DFT results

HSEsol gives Ag1 C2 F6 O6 S1 Se1 (P1) a theoretical band gap of 0.00 eV.
DFT-HSE06 predicts that Cd2 O4 Si1 (I4/mmm) (on the lattice of Sr2SiO4) has a theoretical band gap of 1.59 eV.
Measurements on Ga2 Te5 (I4/m) find a smallest direct gap of 1.36 eV (film, optical absorption corrected for scattering). r2SCAN+D4 gives Ga2 Te5 (I4/m) a theoretical band gap of 1.22 eV.
HISS gives Bi1 Sb1 Zr2 (R3m) (-2.25% uniaxial strain along [0001], other dimensions held) a theoretical band gap of 0.00 eV.
DFT-PBEsol gives Al1 B1 Ga1 Sb3 (Cm) a theoretical band gap of 0.00 eV.
DFT-HSE06 predicts that As2 Ba1 Hf1 O8 (C2/m) (at 8 GPa) has a theoretical band gap of 5.99 eV.
Hartree-Fock predicts that α-O (C2/m) has a theoretical band gap of 16.14 eV.
sX-LDA gives Ge2SiC (Pmm2) (+3% biaxial strain in the (001) plane) a theoretical band gap of 0.00 eV.
DFT-PBEsol predicts that C2 Ge2 Hf5 Sn1 (R3m) has a theoretical band gap of 0.00 eV.
HISS+SOC predicts that BaHfV2O8 (P-3m1) has a theoretical band gap of 5.57 eV.
DFT-HSE06 predicts that Cu10InSn (C2/m) (-2.4% biaxial strain in the (010) plane, other dimensions held) has a theoretical band gap of 0.00 eV.
DFT-HSE06 predicts that Ni8 Pd1 Pt1 (P4/m) (remark: doubtful: it relaxed to a cell whose proportions differ from the given one's by over 8%) has a theoretical band gap of 0.00 eV.
DFT-HSE06 predicts that Cu1 Ir4 Sn4 Zn1 (C2/m) has a theoretical band gap of 0.00 eV.
DD-RSH-CAM gives Be1 Cd1 Ge1 O1 S3 (P1) (+1% biaxial strain in the (010) plane) a theoretical band gap of 3.53 eV.
HSE12s gives Co1 Ir1 Si4 Ti2 Zr2 (C222) a theoretical band gap of 0.00 eV.
DFT-HSE06 predicts that Si2 Ta2 V1 Zr1 (Cm) has a theoretical band gap of 0.00 eV.
Experiment gives Al2 S4 Zn1 (layered hexagonal) a band gap of 4.36 eV. DFT-r2SCAN predicts that Al2 S4 Zn1 (P4̄2m) has a theoretical band gap of 3.49 eV.
DFT-HSE06 predicts that Mo2RhCo (Pmmm) (+3.6% uniaxial strain along [001], other dimensions held) has a theoretical band gap of 0.00 eV.
DFT-HSE06 gives B1 Cu3 Mg1 (Pm3̄m) a theoretical band gap of 0.00 eV.
DFT-HSE06 predicts that As1 F1 La1 Pt1 (P4/nmm) has a theoretical band gap of 0.00 eV.
DFT-HSE06 predicts that Cd5S2SeTe2 (R3m) has a theoretical band gap of 0.85 eV.
DFT-r2SCAN gives Ag2 S3 Se1 Sn1 Zn1 (Cm) a theoretical band gap of 0.50 eV.
DFT-HSE06 gives Na1 O1 (P6₃/mmc) (at 3 GPa) a theoretical band gap of 4.10 eV.
WC predicts that L12 TiPt3 (Pm-3m) (+1% uniaxial strain along [111]) has a theoretical band gap of 0.00 eV.